formula & symmetry & case & functional & remark & result & expt. \\
\hline
Nb$_{2}$TaLiO$_{8}$ & Cm & - & PBEsol & - & static dielectric constant 29 & - \\
TlNaFr$_{2}$F$_{6}$ & Fm$\bar{3}$m & - & RS-DDH+SOC & - & calculated band gap 7.3 eV & - \\
AuTa$_{4}$ & I4/m & - & r2SCAN & - & lattice constant a 7.152 Å; lattice constant c 3.491 Å; density 17.13 g/cm³; mean distance to the nearest neighbour 2.834 Å; mean distance from Ta to its 14 nearest neighbours 3.042 Å & - \\
Al$_{3}$As$_{3}$Si$_{3}$Se$_{2}$S & P31m & - & rev-vdW-DF2 & - & bulk modulus 34 GPa & - \\
Tl$_{2}$Ga$_{2}$In$_{3}$P$_{7}$ & R3m & - & LDA & - & volume 24 Å³ per atom & - \\
TaAgCl$_{6}$ & R$\bar{3}$ & -0.75% biaxial strain in the (0001) plane & PET-OMAD-S+D3(BJ) (machine-learned potential) & - & lowest optical phonon at the zone centre (negative if imaginary) 56.86 cm⁻¹ & - \\
YRh2NiB & P4/mmm & - & r2SCAN+rVV10 & - & formation energy -0.7 eV per atom & - \\
Cs$_{2}$SbO$_{3}$F & I4mm & - & PBEsol+D3 & doubtful: the gap is so narrow that the bands may be inverted & hole mass (harmonic mean over directions) 1.481 m_e & - \\
IrBa & R$\bar{3}$m & - & AM05 & doubtful & net magnetic moment 0.0 μB per atom & - \\
ilmenite-type sodium manganese trichloride & - & +3% biaxial strain in the (11-20) plane, other dimensions held & r2SCAN & without LO-TO splitting & highest zone-center phonon frequency 228 cm⁻¹ & - \\
BiCrO$_{3}$ (bismuth chromite) & R$\bar{3}$c & - & PBE0 & not the ground state & largest spin moment on one atom 2.575 μB & BiCrO3 (monoclinic distorted perovskite, C2/c): ordered moment 2.55 μB (powder, for Cr, neutron diffraction) \\
RuSbAs & P2$_{1}$/c & - & LDA & doubtful: it includes the strain energy of another functional's geometry & formation energy -0.2 eV per atom & - \\
W$_{4}$TaAl & Cmmm & - & PBEsol & - & elastic Debye temperature 293.0 K & - \\
Bi$_{2}$MnO$_{6}$ & P$\bar{3}$1m & - & HISS & not the ground state; doubtful & calculated band gap 1.5 eV & - \\
PbP & C2/m & - & r2SCAN+rVV10 & - & calculated band gap 0.0 eV & - \\
ZrCuAg & P4/nmm & on the lattice of ZrPdAg & r2SCAN+SOC & - & density of states within about 0.2 eV of the Fermi level 0.502 states/eV per atom & - \\